{"formula": "CaMn2O4", "sg": "P21/m, #11", "observed": "CaMn2O4 (Pbcm): volume 10.89 Å³/atom (293 K, diffraction)", "xc": "r²SCAN+U", "average volume per atom [Å³/atom]": 12.4}
{"formula": "Nd3FeO6", "sg": "Cmc21, #36", "xc": "r²SCAN+U", "TC without 4f moments [K]": 12, "mean-field ordering temperature excluding 4f moments [K]": 18, "Curie–Weiss temperature excluding 4f moments [K]": 18, "magnon band width [meV]": 3.3, "magnon stiffness [meV Å²]": 7.3, "exchange constant A [pJ/m]": 0.10}
{"formula": "FeHf4S8", "sg": "C2/m, #12", "xc": "r2SCAN meta-GGA", "DOS(EF) [per eV per atom]": 0.31}
{"formula": "K3Y3ZrSe8", "sg": "R-3m, #166", "xc": "r²SCAN+rVV10", "Vzz(Zr) [×10²¹ V/m²]": 0.27, "ηQ(Zr)": 0.00, "Zr quadrupolar coupling magnitude [MHz]": 1.16, "maximum zirconium nuclear quadrupole resonance (NQR) frequency [MHz]": 0.347}
{"formula": "ZnMnO3", "sg": "Pnma, #62", "xc": "r²SCAN+U", "electron density-of-states effective mass [mₑ]": 1.1, "effective conduction band density of states (300 K) [cm⁻³]": 2.9e+19, "separation between the lowest conduction band and the next one of the same spin [eV]": 0.76, "effective mass of holes [mₑ]": 2.7, "hole density-of-states effective mass [mₑ]": 4.1, "VB effective density of states at 300 K [cm⁻³]": 2.1e+20}
{"formula": "Bi4CoS7", "sg": "C2/m, #12", "xc": "r2SCAN meta-GGA", "magnetic moment per atom [μB per atom]": 0.00}
{"formula": "LaMg2InGa", "sg": "I4mm, #107", "xc": "r2SCAN meta-GGA", "ε′(633 nm)": -3.0, "Im(ε) at 633 nm": 20}
{"formula": "Ce4SiBr6", "sg": "Pbam", "xc": "r²SCAN+U", "magnetic moment per atom [μB per atom]": 0.00}
{"formula": "CaAtBr", "sg": "C2/m, #12", "xc": "r²SCAN+rVV10", "average volume per atom [Å³/atom]": 38.0}
{"formula": "Ru3CuGa4", "sg": "Pmmm, #47", "xc": "r2SCAN meta-GGA", "electron occupation of the 4p subshell per gallium atom": 2.1, "band center ε_4p − EF of occupied Ga states [eV]": -4.42}
{"formula": "CaY2S3", "sg": "Immm, #71", "xc": "r2SCAN meta-GGA", "average volume per atom [Å³/atom]": 21.5}
{"formula": "La3FeAl3Si2", "sg": "P-62m, #189", "xc": "r2SCAN meta-GGA", "product of resistivity and electron mean free path along the least favourable axis [×10⁻¹⁶ Ω m²]": 94.0}